When SrSn2As2 (space group R-3m) is calculated with revPBE+D3(BJ) (remark: without LO-TO splitting), the top optical phonon is 197 cm⁻¹.

We ran rigid-ion Morse (force field) on rutile SnO2 (-1.5% [001] uniaxial strain) (remark: without LO-TO splitting) and found that its top optical phonon is 861 cm⁻¹. In experiments on unstrained SnO2 (rutile (cassiterite), P42/mnm), the highest zone-centre phonon is 773 cm⁻¹ (Raman).

We ran GGA-PBE on spherocobaltite (CoCO3) (constrained to the MnCO3 lattice) (remark: without LO-TO splitting) and found that its top optical phonon is 1296 cm⁻¹.

When cubic BaZrO3 (space group Pm-3m) (+2.4% uniaxial strain along [111]) is calculated with PET-MAD-S 1.6 (machine-learned potential) (remark: without LO-TO splitting), the top optical phonon is 483 cm⁻¹. Experimentally, unstrained BaZrO3 (cubic perovskite, Pm-3m) has a highest zone-centre phonon of 520 cm⁻¹ (ceramic, IR spectroscopy).